## Lu2ZrO5 in C2/c, No. 15
r²SCAN results
remark: without LO-TO splitting
highest zone-center phonon: 707 cm⁻¹

## K4H4TeSSe2 in Cm, No. 8
GGA-PBEsol results
transverse speed of sound in a polycrystal: 1.412 km/s
elastic Debye temperature: 160.1 K

## V2O in P-3m1, on the lattice of Ti2O
HSE06 results
remark: without LO-TO splitting
highest zone-center phonon: 422 cm⁻¹

## BaSrF2 in R-3m, No. 166
GGA-PBEsol results
remark: without LO-TO splitting
highest zone-center phonon: 283 cm⁻¹

## Ti3GaC in Pm-3m, No. 221
r²SCAN results
theoretical band gap: 0.00 eV

## Cd5Sn3Se8 in R-3m, +3% biaxial strain in the (0001) plane, other dimensions held
PET-OMat-S (machine-learned potential) results
lowest optical phonon at the zone centre (negative if imaginary): -53.78 cm⁻¹

## ZrIrSb in F-43m, -3.6% biaxial strain in the (001) plane, other dimensions held
GGA-PBEsol results
energy relative to the unstrained cell: 71.06 meV/atom
mean in-plane stress, positive in tension: -16.25 GPa

## Sn2Ge4SiC in Fmm2, No. 42, uniaxially strained by +2.4% along [001]
AM05 results
density of states within about 0.2 eV of the Fermi level: 0.061 states/eV per atom
energy relative to the unstrained cell: 3.510 meV/atom
uniaxial stress, positive in tension: 2.161 GPa

## InYO2 in P63/mmc, No. 194
HSE06 results
lowest optical phonon at the zone centre (negative if imaginary): 49.53 cm⁻¹

## TiCrSi3C5 in P3m1, No. 156
HSEsol results
bulk modulus: 212 GPa

## TiCuGe in P4/nmm
GGA-PBEsol results
phonon-limited resistivity at 300 K: 14.2 μΩ cm

## Y2S2Se in Immm, No. 71
PET-OMAD-S (machine-learned potential) results
remark: without LO-TO splitting
highest zone-center phonon: 301 cm⁻¹

## In2S2Se in Imm2, No. 44
BEEF-vdW results
remark: without LO-TO splitting
highest zone-center phonon: 278 cm⁻¹

## Cs2Na2HgAs2 in R-3m, No. 166
PBEsol+SOC results
shear modulus (Hill average): 2.91 GPa
Young's modulus (Hill average): 8.19 GPa
elastic constant C11: 23.84 GPa
elastic constant C12: 8.71 GPa
elastic constant C13: 10.53 GPa

## Y3SbAsSe in C2
HSE12s results
theoretical band gap: 0.00 eV

## BaCO3 in Imm2
r²SCAN+D3(BJ) results
formation energy: -2.44 eV per atom
experiment: BaCO3 (Pnma): formation enthalpy -1216 kJ/mol (298 K)

## Nb4B2SnS in P-6m2, No. 187
rVV10 results
density of states within about 0.2 eV of the Fermi level: 0.412 states/eV per atom

## InGa2Al in Pmmm, No. 47
SevenNet-l3i5 (machine-learned potential) results
remark: doubtful: it relaxed to a cell whose proportions differ from the given one's by over 8%
volume: 20.7 Å³ per atom

## Ca5SeS3Te in Cm
LMBJ results
remark: doubtful
electron effective mass: 0.48 electron masses

## Ga4PAs2Sb in P-4m2, No. 115
r²SCAN results
elastic constant C13: 48.51 GPa
elastic constant C33: 114.9 GPa
elastic constant C44: 54.32 GPa
Poisson's ratio (Hill average): 0.236
Vickers hardness (empirical estimate): 6.766 GPa
longitudinal speed of sound in a polycrystal: 5.025 km/s

## CsRb3Au2HCl in Pm
GGA-PBEsol results
electron effective mass: 0.69 electron masses

## YAlO3 in R-3c, No. 167, (0001) in-plane biaxial strain of +1.2%
PET-MAD-S 1.6 (machine-learned potential) results
volume: 10.3 Å³ per atom
experiment: unstrained YAlO3 (P63/mmc): volume 12.34 Å³/atom (diffraction)

## tetragonal KN3 in I4/mcm, No. 140
HSE06 results
remark: doubtful: it includes the strain energy of another functional's geometry
formation energy: -0.10 eV per atom
experiment: formation enthalpy -0.33 kcal/mol

## In5N2P2As in R3m, +1.6% biaxial strain in the (0001) plane
GGA-PBEsol results
remark: without LO-TO splitting
highest zone-center phonon: 506 cm⁻¹